PET-MAD-S 1.6 (machine-learned potential) predicts that orthorhombic HfZr$_2$TiN$_4$ (No. 44) ((001)-plane biaxial strain: -0.75%) has an atomic volume of 11 A^3/atom. MACE-MPA-0 (machine-learned potential) predicts that tetragonal TiAu$_2$ (No. 139) has an atomic volume of 17 A^3/atom. Experimentally, it has a volume of 16.74 Å³/atom (diffraction). DFT-PBE gives rhombohedral NbMn (No. 166) an atomic volume of 15 A^3/atom. PET-OMat-S (machine-learned potential) gives monoclinic ZrGeSi$_2$O$_8$ (No. 10) ((100)-plane biaxial strain: -2%) an atomic volume of 9 A^3/atom. PET-MAD-S 1.6 (machine-learned potential) predicts that BaCu (P63/mmc) (+1.2% biaxial strain in the (11-20) plane) has an atomic volume of 35 A^3/atom. PET-OMat-S+D3(BJ) (machine-learned potential) predicts that monoclinic Li$_4$Cl$_3$Br (No. 12) ((010)-plane biaxial strain: +1.2%) has an atomic volume of 17 A^3/atom. r²SCAN+D4 gives α-quartz SiO$_2$ (No. 154) ((0001)-plane biaxial strain: +1.2%) an atomic volume of 13 A^3/atom. Experiment gives unstrained SiO2 (P3221) a volume of 12.55 Å³/atom (diffraction). DFT-PBE gives orthorhombic Sc$_3$InN$_4$ (No. 47) an atomic volume of 12 A^3/atom. DFT-PBEsol predicts that orthorhombic Ti$_3$VO$_8$ (No. 65) ((001)-plane biaxial strain: +1.2%) has an atomic volume of 10 A^3/atom. DFT-PBEsol gives CoNi2Si6 (Immm) (-1.5% biaxial strain in the (001) plane) an atomic volume of 12 A^3/atom. SevenNet-l3i5 (machine-learned potential) gives CuZn5O6 (P3m1) an atomic volume of 12 A^3/atom. DFT-PBEsol predicts that cubic InF$_3$ (No. 221) has an atomic volume of 18 A^3/atom. In the lab, InF3 (R-3c) shows a volume of 15.19 Å³/atom (diffraction). DFT-PBE gives monoclinic HfNbV$_2$O$_8$ (No. 12) (NSP calculation) an atomic volume of 11 A^3/atom. AM05 predicts that SnO2 (P6222) has an atomic volume of 23 A^3/atom. As measured, SnO2 (P42/mnm) has a volume of 11.91 Å³/atom (diffraction). PET-OMat-S (machine-learned potential) gives monoclinic Ge$_2$Bi$_2$Te$_5$ (No. 8) an atomic volume of 34 A^3/atom. EAM (force field) predicts that tetragonal Co$_{15}$Al$_4$ (No. 123) has an atomic volume of 11 A^3/atom. DFT-PBEsol gives trigonal FeCo$_2$Si$_6$ (No. 164) (uniaxial strain ∥ [0001]: -1%) an atomic volume of 13 A^3/atom. PW91 predicts that rhombohedral NiAgAl$_2$ (No. 160) ((0001)-plane biaxial strain: -1.5%) has an atomic volume of 15 A^3/atom. GFN1-xTB (tight binding) predicts that trigonal W$_2$SSe$_3$ (No. 156) has an atomic volume of 18 A^3/atom. PET-OMat-S (machine-learned potential) gives tetragonal PtNi$_2$ (No. 139) (uniaxial strain ∥ [110]: +1.6%) an atomic volume of 13 A^3/atom. PET-OMAD-S (machine-learned potential) predicts that rhombohedral VWCAs (No. 160) has an atomic volume of 13 A^3/atom. non-SCC DFTB (tight binding) gives beta-Si$_3$N$_4$ (No. 176) (at 16 GPa) an atomic volume of 10 A^3/atom. When Si3N4 (P63/m) at ambient pressure is measured, the volume is 10.39 Å³/atom (200 K, diffraction). DFT-PBEsol predicts that rhombohedral CuNiSeTe (No. 160) (at 8 GPa) has an atomic volume of 16 A^3/atom. DFT-PBEsol predicts that monoclinic Nb$_4$AsP$_3$ (No. 5) ((001)-plane biaxial strain: +0.8%) has an atomic volume of 16 A^3/atom.